## In3AlP3As (Amm2, #38), -2.4% biaxial strain parallel to (010)
r2SCAN+D3(BJ)-ATM results
volume per atom: 24.0 Å³ per atom

## RbScO2 (I-42d)
r²SCAN results
volume per atom: 19.1 Å³ per atom
measured: RbScO2 (P63/mmc): volume = 14.63 Å³/atom (diffraction)

## Hf4InPtN2 (P-6m2)
GGA-PBEsol results
D(E) averaged from about 0.2 eV below to about 0.2 eV above EF: 0.497 states/eV per atom
Voigt–Reuss–Hill shear modulus: 88.43 GPa
E_VRH: 227.8 GPa
c11: 278.0 GPa
c12: 109.7 GPa
c13: 133.6 GPa

## Ga4Al2P3As3 (P-4m2, #115), uniaxial strain ∥ [100]: +1.5%
GGA-PBEsol results
remark: without LO-TO splitting
highest-frequency Γ mode without LO–TO splitting: 425 cm⁻¹

## PdAuIn2 intermetallic (P-3m1, #164), +1.5% biaxial strain parallel to (0001)
GGA-PBEsol results
remark: without LO-TO splitting
highest-frequency Γ mode without LO–TO splitting: 203 cm⁻¹

## YScAg (I4mm)
HSEsol results
theoretical band gap Eg: 0.00 eV

## Sr2InO3Cl (P4/nmm, #129)
MACE-MPA-0+D3(BJ) (machine-learned potential) results
ΔHf: -2.53 eV per atom

## LaSc3S4 (Pm-3m)
HSE results
volume per atom: 19.9 Å³ per atom

## Sn3Ge2Si3 (P3m1), at 1.5 GPa
r²SCAN results
unit cell dimension a: 4.113 Å
c lattice constant: 13.85 Å
ρ: 4.794 g/cm3
mean distance to the closest neighbouring atom: 2.493 Å
shortest Ge–neighbor distance in the first coordination shell: 2.411 Å
longest Ge–neighbour distance in the first coordination sphere: 2.649 Å

## Zr2CS MAX phase (P63/mmc), -1.5% biaxial strain in the (10-10) plane
HSE03 results
D(E) averaged from about 0.2 eV below to about 0.2 eV above EF: 0.184 states/eV per atom

## LaYMo2N6 (lanthanum yttrium molybdenum nitride) (Pm, #6), uniaxial strain ∥ [001]: -1.2%
MACE-MPA-0+D3(BJ) (machine-learned potential) results
volume per atom: 15.5 Å³ per atom

## MgAl5 intermetallic (P-6m2, #187)
PBEsol+D3 results
volume per atom: 16.8 Å³ per atom

## Mg3Cd3Pt4Au2 intermetallic (I4/mmm, #139)
PET-OMat-S (machine-learned potential) results
transverse elastic wave velocity in the polycrystal: 1.769 km/s
Debye temperature ΘD from the average sound velocity: 228.3 K

## Ta3Ir intermetallic (Pm-3n, #223)
r2SCAN-L results
ΔHf: -0.48 eV per atom

## Y2Pt2In intermetallic (Immm, #71)
LDA results
volume per atom: 20.9 Å³ per atom

## Be3Hg2ZnS6 (P3m1)
MS0 results
ΔHf: -0.67 eV per atom